DFT results

GGA-PBEsol gives the (10-10) surface of Sc3SiN2 [P63/mmc] an electron work function of 3.00 eV.
HSE06 gives HoKS2 [R-3m] (remark: 4f levels left out) a theoretical minimum direct band gap of 4.06 eV.
r²SCAN gives CuEr2KSe4 [Cmcm] (remark: 4f moments left out) a net magnetization of 0.00 μB per atom.
HSE06 predicts that rhombohedral lead niobate [R3m] has a theoretical minimum direct band gap of 4.04 eV.
r²SCAN gives CuSr2N2 [I4/mmm] a shear modulus G of 36 GPa and a modulus of elasticity in tension of 93 GPa.
r²SCAN predicts that GaMgTm [P-62m] has an E_form of -0.55 eV/atom.
r2SCAN+rVV10 predicts that HfSe [P-6m2] has a bulk modulus B0 of 140 GPa.
r2SCAN+rVV10 gives Al2GaP3 [Cc] a shear modulus G of 53 GPa and a modulus of elasticity in tension of 133 GPa.
Experiment gives V2O5 (orthorhombic Pmmn) an optical gap of 2.11 eV (powder, 300 K, UV-vis diffuse reflectance). HSE06 predicts that divanadium pentoxide [Pnma] has a theoretical band gap of 3.58 eV.
r²SCAN gives magnesium zirconium trioxide [P2_1/c] a bulk modulus B0 of 153 GPa.
r²SCAN gives AlCuPt3 [Cmcm] an E_form of -0.63 eV/atom.
r²SCAN predicts that ScNiP [Pnma] has a shear modulus G of 97 GPa and a modulus of elasticity in tension of 242 GPa.